Simulation summary

With hybrid DFT (HSE06), we obtain for AgPdF3 (space group R-3c) a calculated least direct gap of 3.48 eV.
Calculations on YbGeN2 (space group I-42d, #122) with hybrid DFT (HSE06) yield a calculated least direct gap of 1.90 eV.
Calculations on silver aluminate (space group P63/mmc, #194) with DFT (r2SCAN) yield a calculated least direct gap of 3.00 eV.
Calculations on B6Sb (space group P-3m1, #164) with r2SCAN+rVV10 yield a calculated least direct gap of 1.20 eV.
Calculations on SrIrO4 (space group P2/c, #13) with hybrid DFT (HSE06) yield a calculated least direct gap of 2.19 eV.
With hybrid DFT (HSE06), we obtain for MoAgSbS (space group P63mc, #186) a calculated least direct gap of 1.13 eV.
Calculations on Zn7Fe2O10 (space group R3m, #160) with r2SCAN+U yield a calculated least direct gap of 1.62 eV.
Calculations on Ru2SiO7 (space group P21) with r2SCAN+rVV10 yield a calculated least direct gap of 0.79 eV.
With DFT (r2SCAN), we obtain for K2Ba2SCl4 (space group Cmc21, #36) a calculated least direct gap of 3.58 eV.
With r2SCANh, we obtain for GeWO4 (space group Pnna, #52) a calculated least direct gap of 2.32 eV, a calculated band gap with spin-orbit coupling of 2.25 eV, a density of 6.80 g/cm³ and an energy above competing phases of 78 meV/atom.
Calculations on SrCu2O3 (space group Cmmm, #65) with DFT (r2SCAN) yield a calculated least direct gap of 1.34 eV.
With DFT (r2SCAN), we obtain for ScW2N5 (space group P-1, #2) a calculated least direct gap of 0.05 eV.
With hybrid DFT (HSE06), we obtain for Mn2W2O9 (space group Pmmn, #59) a calculated least direct gap of 1.90 eV.
With hybrid DFT (HSE06), we obtain for Cs2GeSi (space group C2/c) a calculated least direct gap of 2.00 eV and a calculated band gap with spin-orbit coupling of 1.99 eV.
With hybrid DFT (HSE06), we obtain for CaLaFeO4 (space group P4/nmm, #129) a calculated least direct gap of 3.91 eV, a density of 5.44 g/cm³ and an energy above competing phases of 51 meV/atom.
With hybrid DFT (HSE06), we obtain for ordered Mg0.5Zn0.5O (space group P3m1, #156) a calculated least direct gap of 3.54 eV. Experimentally, Mg0.5Zn0.5O (alloy, P63mc) has a band gap of 4.5 eV (film).